First-principles data

r²SCAN predicts that InRh4Tb3 (P4/mmm, No. 123) has an atomic volume of 19 Å³ per atom.
r²SCAN+rVV10 gives Ba5Ge2S19Zr5 (P21/m, No. 11) an atomic volume of 24 Å³ per atom.
HSE predicts that BiBrCaO2 (Cmcm, No. 63) has an atomic volume of 20 Å³ per atom.
HSE gives AlB2BiO6 (C2, No. 5) an atomic volume of 14 Å³ per atom.
r²SCAN predicts that O4Rb2U (I4/mmm, No. 139) has an atomic volume of 19 Å³ per atom.
r²SCAN predicts that Br3OW (Immm, No. 71) has an atomic volume of 27 Å³ per atom.
r²SCAN predicts that GaGe2Tm2 (P4/mbm, No. 127) has an atomic volume of 21 Å³ per atom.
r²SCAN+rVV10 gives Lu2NiSn6 (Cmmm, No. 65) an atomic volume of 23 Å³ per atom. As measured, it has a volume of 23.24 Å³/atom (diffraction).